Crystal & Symmetry & Case & Theory & Remark & Elastic stiffness coefficient c$_{44}$ [GPa] & Poisson's ratio (Voigt–Reuss–Hill average) & Longitudinal sound velocity v$_l$ (polycrystalline) [km/s] & Transverse elastic wave velocity in the polycrystal [km/s] & θ$_D$ from the mean sound velocity [K] & measured \\
\hline
PtAg$_2$F$_6$ & P$\bar{3}$m1 & - & PET-MAD-S 1.6 (machine-learned potential) & doubtful: the cell is unstable against strain in DFT & 5.55 & 0.405 & 3.192 & 1.274 & 183.4 & - \\
BiPt & P6$_3$/mmc & on the lattice of PtSb & PET-OMat-S (machine-learned potential) & - & 46.58 & 0.409 & 3.611 & 1.415 & 172.1 & unstrained BiPt (P63/mmc): Debye temperature 157.6 K (single crystal, calorimetric, T^3 term of the low-temperature heat capacity in 0.1 T) \\
Fe4CoMn4 & I4/mmm & - & SevenNet-l3i5 (machine-learned potential) & - & 177.6 & 0.308 & 6.853 & 3.612 & 541.9 & - \\
RhIrGe$_4$ & P4/mmm & - & PET-OMat-S (machine-learned potential) & - & 10.09 & 0.453 & 3.938 & 1.160 & 150.8 & - \\